[r2SCAN] MnAc2O4 (space group P42/ncm): volume = 15.6 Å³/atom
[r2SCANh] SnTi2Cu3Na6O12 (space group C2/m): volume = 10.8 Å³/atom
[r2SCAN+D4] Sc2GeSe4 (space group R-3m): volume = 23.8 Å³/atom
[HSE06] Cs5GeSb2As (space group Pnma): volume = 44.6 Å³/atom
[r2SCAN] AlIn3Li2Ge2Sb2 (space group C2): volume = 25.5 Å³/atom
[r2SCAN+U] Co11Ca2O22 (space group P-1): volume = 11.6 Å³/atom
[r2SCAN] Sc4RuGa3 (space group P4/mmm): volume = 18.1 Å³/atom
[r2SCAN] Mo5As4Se (space group P-6m2): volume = 16.3 Å³/atom
[vdW-DF-cx] Au3PdS8 (space group P2/m): volume = 19.3 Å³/atom
[r2SCAN] LiGe (space group Cmcm): volume = 18.3 Å³/atom; vs experiment: LiGe (I41/a): volume 17.23 Å³/atom (293 K, diffraction)
[r2SCAN+rVV10] In2O (space group P-3m1): volume = 19.7 Å³/atom
[HSE06+D3] Sn2K4Sb2BrCl (space group R3m): volume = 33.1 Å³/atom
[r2SCAN] Cs4Cu2Cd5S8 (space group Pban): volume = 28.5 Å³/atom
[r2SCAN] Ir6Ba4O19 (space group I23): volume = 14.5 Å³/atom
[r2SCAN] GaIn8Ag3 (space group P422): volume = 22.6 Å³/atom
[r2SCAN] diplatinum silicide (space group P63/mmc): volume = 15.0 Å³/atom; vs experiment: Pt2Si (I4/mmm): volume 15.49 Å³/atom (diffraction)